Computed values

Heusler MnNi2Sn / PBE / magnetic moment: 1.02 μB per atom [experiment: saturation moment per atom 1.012 μB (saturation magnetisation)]
As2Sb2Se3Te3, nanosheet / PBE (remark: doubtful) / electron affinity χ: 4.73 eV
AgAuRe2O8 (space group I-4) / r²SCAN (remark: doubtful: it includes the strain energy of another functional's geometry) / E_form: -1.19 eV per atom
BiSbSeTe2, nanosheet / r²SCAN (remark: doubtful) / electron affinity χ: 4.76 eV